Simulation summary

formula & symmetry & system & theory & computed band gap [eV] & experiment \\
\hline
Ga5InPSb5 & Pmm2, No. 25 & - & PBEsol & 0.00 & - \\
Zn6SSe5 & P3m1 & - & HISS & 2.95 & - \\
hafnium monosilicide & Cmcm, No. 63 & - & LDA & 0.00 & - \\
LuO8ScTa2 & P2, No. 3 & - & HSE06 & 5.79 & - \\
S4SnZr & P2/m, No. 10 & - & HSE06+D3(BJ) & 0.59 & - \\
SnTiO3 & P21/m & - & HSE06 & 3.16 & SnTiO3 (R-3): band gap = 1.82 eV (powder, diffuse reflectance) \\
zinc-blende AlAs & F-43m & -3% uniaxial strain along [110] & HSE06 & 1.82 & unstrained AlAs (zinc blende, F-43m): band gap = 2.15 eV (300 K, indirect) \\
hafnium trisulfide & P2_1/m, No. 11 & sheared by +5.4% between the [100] and [010] axes & HSE06+D3 & 1.70 & unstrained HfS3 (ZrSe3 type, P21/m): optical gap = 2.8 eV (optical absorption) \\